{"formula": "A-type lanthanum oxide", "case": "+2.4% shear deformation between [0001] and [112̄0]", "xc": "DD-PBE0", "calculated electronic band gap [eV]": 5.68, "measured": "unstrained La2O3 (P-3m1): band gap = 5.5 eV (optical edge)"}
{"formula": "tetragonal Hf-Ta-Al compound HfTaAl₂", "sg": "P4/mmm, #123", "xc": "DFT-PBEsol", "bulk modulus [GPa]": 139}
{"formula": "rhombohedral sodium cerium sulfide (NaCeS₂)", "sg": "R3̄m, #166", "xc": "DFT-r2SCAN", "remark": "without LO-TO splitting", "highest-frequency Γ mode without LO–TO splitting [cm^-1]": 251}
{"formula": "LaEu3Po4", "sg": "Pm-3m", "xc": "DFT-r2SCAN", "mean density of states in a window of roughly ±0.4 eV centred on EF [states/eV per atom]": 0.616, "electron spin polarization in an energy window around EF [%]": 53.03, "Voigt–Reuss–Hill shear modulus [GPa]": 22.56, "Young's modulus E in the Hill approximation [GPa]": 56.34, "highest zone-center phonon frequency of the computed cell [cm^-1]": 114.5, "highest spin moment of any atom [μB]": 6.976}